compound  space group  system  functional  remark  result  expt.
Pd2Si  I4/mmm, tetragonal  -  RPBE  -  density of states within about 0.2 eV of the Fermi energy 0.441 states/eV per atom; mean magnitude of the group velocity on the Fermi surface 7.030 10⁵ m/s  -
C3Si2  R3m, rhombohedral  +1.5% biaxial strain in the (0001) plane  GGA-PBE  -  calculated band gap 0.77 eV  -
In3PSb2  P3m1  -  GGA-PBEsol  doubtful  density of states within about 0.2 eV of the Fermi energy 0.055 states/eV per atom  -
Cl6CsKTe  F-43m, cubic  -2% uniaxial strain along [110]  GGA-PBE  doubtful  mh* (harmonic average over directions) 2.232 mₑ  -
KYHf2O6  Amm2  -  revPBE  doubtful  electron band mass 1.30 mₑ  -
O6ScTi2Y  P3m1, trigonal  -  SevenNet-0 (machine-learned potential)  -  average volume per atom 11.4 Å³/atom  -
Ge5SiN8  I-4  +2% biaxial strain in the (001) plane, other dimensions held  r²SCAN  -  electron band mass 0.24 mₑ  -
cubic Br6K2Te  -  -  r²SCAN  -  D_calc 3.655 g/cm^3; ⟨dNN⟩ 2.951 angstrom; cell length a 10.76 angstrom; average distance from the Te site to its 6 nearest neighbors 2.707 angstrom  a = 10.746 Å (diffraction)
HfO6Sn2Zr  Pmm2, orthorhombic  -  r²SCAN  -  D_calc 7.036 g/cm^3; ⟨dNN⟩ 2.091 angstrom; cell length a 4.075 angstrom; length of lattice vector b 8.155 angstrom; c-axis lattice parameter 4.283 angstrom; average distance from the Sn site to its 4 nearest neighbors 2.435 angstrom  -
Cd2Hf  Fd-3m, cubic  -  PET-OMat-S (machine-learned potential)  without LO-TO splitting  highest phonon wavenumber at q = 0 (without LO–TO splitting) 245 cm⁻¹  -
HgS2SeZn2  P3m1, trigonal  -  Stillinger-Weber (force field)  without LO-TO splitting  highest phonon wavenumber at q = 0 (without LO–TO splitting) 452 cm⁻¹  -
Ge3Si  P-6m2, hexagonal  -2% uniaxial strain along [0001]  PET-OMAD-S (machine-learned potential)  -  E_strain 3.745 meV atom⁻¹; uniaxial stress σ (positive in tension) -2.795 GPa  -
W2MoS3Se3  -  sheet, +1% biaxial strain in its plane  GGA-PBEsol  doubtful  valence band maximum below the vacuum level 5.43 eV  -
LiScF4  R-3m  +3% shear strain between [0001] and [1-100]  HSEsol  -  calculated band gap 8.24 eV  -
Cs2AgScCl6  Fm-3m  -  HSE  -  calculated direct band gap 5.076 eV  -
AlAs4Ga2In  Cm, monoclinic  -  DFT-LDA  -  average volume per atom 23.5 Å³/atom  -